DFT results

ZnTe (F-43m), (110) surface, 8.7 Å film; WC; electron affinity 3.5 eV [expt.: ZnTe (cubic, F-43m): electron affinity = 3.53 eV (298 K)]
MoS5SeW2, bromine incorporated on the sulfur sublattice (Br_S) (site 4 of 5) in a sheet, 1 in 15; HSE06@PBE (remark: doubtful); electron affinity 4.0 eV
Br6GeZn (R3), two-dimensional (2D) nanosheet, 5 layers; PBEsol+D3 (remark: doubtful); electron affinity 5.7 eV
Al2CS (P3m1), (11-20)-oriented surface, 6.9 Å film; DFT-LDA; electron affinity 3.7 eV
tetragonal BiClO (P4/nmm), two-dimensional (2D) nanosheet, 1 layer; PBE+D3(BJ); electron affinity 4.6 eV
HfGeO4 (I41/a), (001) surface, 7.9 Å film; PBE0@PBE; electron affinity 3.1 eV
SSeW (Cm), two-dimensional (2D) nanosheet, 2 layers; PBE+D3(BJ) (remark: doubtful); electron affinity 3.3 eV
PbHgTe2 (P3m1), sheet, 2 layers; r2SCAN+D3(BJ); electron affinity 5.2 eV
ordered Ba0.5Sr0.5O (P4/mmm), (110)-oriented surface, 8.2 Å film; optB88-vdW; electron affinity 1.6 eV
SnGe2Te3 (Cm), (010) surface, 8.6 Å film; GGA-PBE; electron affinity 4.0 eV
S5TeW3 (Cm), two-dimensional (2D) nanosheet, 2 layers; DFT-LDA (remark: doubtful); electron affinity 3.6 eV
zincblende GaP (F-43m), (110)-oriented surface, 3.9 Å film; HSE06@PBE; electron affinity 3.4 eV [expt.: electron affinity = 3.74 eV ((110) face, photoemission ionisation energy less the band gap)]